DFT results

| formula | symmetry | theory | cell volume per atom [A^3/atom] | measured |
|---|---|---|---|---|
| Mg2ScO2(BO3) | No. 10 | PBE | 10.3 | - |
| LiBaFeSe3 | No. 12 | r2SCAN+rVV10 | 25.1 | - |
| TlTaKrCl6 | F-43m | r2SCAN+rVV10 | 27.8 | - |
| Mn4Pd5Sn4 | No. 115 | r²SCAN | 18.5 | - |
| Pb2S3 | No. 62 | r2SCAN+rVV10 | 24.4 | - |
| BaZr(BO3)2 | No. 167 | PBE | 13.5 | BaZr(BO3)2 (R3c): volume = 13.07 Å³/atom (diffraction) |
| LuAuS2 | No. 14 | r²SCAN | 22.5 | - |
| K2LiAs3Te3O18 | No. 150 | r2SCAN+rVV10 | 13.5 | - |
| K2NaCrAs2 | No. 12 | r²SCAN | 29.4 | - |
| RaAl2Se4 | No. 97 | HSEsol | 29.3 | - |
| CaC2-type BaC2 | - | r²SCAN | 23.1 | - |
| ScTaB4 | Pmmm | r²SCAN | 9.4 | - |
| Ba2TaReO6 | No. 225 | r²SCAN | 13.5 | - |
| K2ReI6 | No. 14 | r²SCAN | 40.6 | K2ReI6 (Pc): volume = 38.75 Å³/atom (295 K, diffraction) |
| Sr2P2S6 | No. 14 | r²SCAN | 24.2 | - |
| Rb2FeVO5 | P212121 | r²SCAN | 19.7 | - |
| Pt5AgAs | No. 123 | r²SCAN | 16.2 | - |
| Sc2Hf5O13 | No. 1 | PBE | 13.7 | - |
| CsAuTe2 | No. 63 | HSE06 | 52.3 | - |
| Y4Au5Sb3 | No. 38 | PBE | 25.6 | - |
| U(OH)3Cl | No. 160 | r2SCAN+rVV10 | 11.5 | - |
| VTcF7 | No. 83 | r2SCAN+U | 17.6 | - |
| AcPaO4 | No. 123 | r²SCAN | 14.7 | - |
| K3Mo4O12 | P4/mmm | r²SCAN | 12.4 | - |
| SrCaHf2O6 | No. 146 | r²SCAN | 13.4 | - |
| CsNbN2 | No. 122 | PBE | 21.7 | - |
| LiLuBeAs2 | No. 156 | r²SCAN | 17.9 | - |
| Ba4Se3Cl2 | R-3m | r²SCAN | 35.5 | - |
| PaOs | No. 221 | r²SCAN | 20.2 | - |
| CsCrCl4 | No. 15 | PBE | 33.8 | - |
| Ca2CoNiGe4 | No. 11 | r²SCAN | 18.2 | - |
| Mg2Ni3GaO8 | No. 160 | r²SCAN | 9.8 | - |